| formula | symmetry | system | functional | remark | result | observed |
|---|---|---|---|---|---|---|
| TiSiO4 | Cmmm | +3% biaxial strain in the (001) plane, other dimensions held | PET-MAD-S 1.6 (machine-learned potential) | - | strain energy Es 24.52 meV per atom; half-trace of the in-plane stress tensor (compression negative) 13.11 GPa | - |
| trigonal In4Te2SeS | P3m1 | +1% strain along [11-20], no Poisson relaxation | PBE+D3(BJ) | doubtful: the gap is so narrow that the bands may be crossed or inverted | calculated Eg^dir 0.144 eV | - |
| orthorhombic AlSc2N3 | Immm | (001) plane strained biaxially by +3%, remaining dimensions unchanged | r2SCAN+rVV10 | doubtful | electron effective mass m* 0.35 m_0 | - |
| monoclinic Cu7InO4 | P2/m | at 4 gigapascals | PBEsol | - | unit-cell edge length a 4.133 angstrom; unit-cell parameter b 5.600 angstrom; lattice constant c 6.958 angstrom; calculated density 6.579 g/cm³; ⟨dNN⟩ 1.876 angstrom; shortest O–X distance (X in the first shell) 1.821 angstrom | - |
| rutile TaO2 | P42/mnm | - | MACE-MPA-0 (machine-learned potential) | - | formation energy per atom -2.74 eV/atom | - |
| Ni3Fe | Fm-3m | - | PBEsol | - | V/N 10.7 Å^3/atom | Ni3Fe (Pm-3m): volume 11.14 Å³/atom (diffraction) |
| HfSnS4 | C2/m | - | optB88-vdW | doubtful: it includes the strain energy of another functional's geometry | formation energy per atom -1.08 eV/atom | - |
| Ta2O5 | Cmmm | started as P2/m | HSEsol | doubtful: it includes the strain energy of another functional's geometry | energy relative to the Cmmm phase 0.02 meV per atom | - |
| trigonal MoW2O6 | P3m1 | - | r2SCAN+rVV10 | - | orientationally averaged effective hole mass (harmonic average) 0.487 m_0 | - |
| chalcopyrite InLiSe2 | I-42d | - | PBEsol | - | V/N 25.9 Å^3/atom | - |
| InTe | R3m | - | PBE | doubtful: it includes the strain energy of another functional's geometry | formation energy per atom -0.33 eV/atom | InTe (I4/mcm): formation enthalpy -17.2 kcal/mol (298 K) |
| cubic Cs2IBr | Fm-3m | -0.8% (001) biaxial strain | PBE | - | strain energy Es 0.510 meV per atom; half-trace of the in-plane stress tensor (compression negative) -0.216 GPa | - |
| α-LiFeO2-type InLiO2 | - | (001) plane strained biaxially by +2.4%, remaining dimensions unchanged | HSE06@PBE | - | calculated Eg 2.97 eV | InLiO2 (I41/amd): optical gap 4.0 eV (from a Tauc plot, at an unstated temperature, by diffuse reflectance, on a powder) |
| hexagonal MnSTe | P-6m2 | - | r2SCAN | - | magnetic moment 0.96 Bohr magnetons per atom | - |
| hexagonal CuBa2Te3 | P-6 | - | PET-OMat-S (machine-learned potential) | - | V/N 49.7 Å^3/atom | - |
| tetragonal NiCo2Mo2 | I4/mmm | +2.25% (110) biaxial strain | PBEsol | - | unit-cell edge length a 2.586 angstrom; lattice constant c 18.66 angstrom; calculated density 9.823 g/cm³; ⟨dNN⟩ 2.480 angstrom; shortest Mo–X distance (X in the first shell) 2.574 angstrom; maximum distance from Mo to its first-shell neighbors 2.647 angstrom | - |
| SnSe | P63/mmc | - | MACE-MPA-0 (machine-learned potential) | doubtful: it includes the strain energy of another functional's geometry | formation energy per atom -0.39 eV/atom | SnSe (Pnma): formation enthalpy -92 kJ/mol, or -0.477 eV/atom (298 K) |
| orthorhombic Sn8CuPd | C222 | ε_[100] = -1.2%, uniaxial | PBE | - | V/N 24.7 Å^3/atom | - |
| kochkarite (Bi4PbTe7) | - | - | PBE+D3(BJ) | - | electron effective mass m* 0.11 m_0 | electron mass 0.29 m_e (effective carrier mass, strongly degenerate n-type, plasma edge reflectivity) |
| alpha-Ga2O3 | - | +2.4% (0001) biaxial strain | r2SCAN | without LO-TO splitting | highest phonon wavenumber at q = 0 (without LO–TO splitting) 666 cm-1 | Ga2O3 (corundum, R-3c): highest zone-centre phonon 686.7 cm⁻¹ (film, Raman scattering) |
| monoclinic Zn4MgO5 | Cm | -3.6% (100) biaxial strain | PBE | - | V/N 11.9 Å^3/atom | - |
| rhombohedral Sc5BN6 | R32 | - | MACE-MPA-0 (machine-learned potential) | - | V/N 12.6 Å^3/atom | - |
| trigonal HgCdTe2 | P3m1 | at 4 gigapascals | MACE-MPA-0+D3(BJ) (machine-learned potential) | without LO-TO splitting | highest phonon wavenumber at q = 0 (without LO–TO splitting) 162 cm-1 | - |
| trigonal Sn3N4 | P31c | ε_[1-100] = +1.2%, uniaxial | PBEsol | - | V/N 17.0 Å^3/atom | - |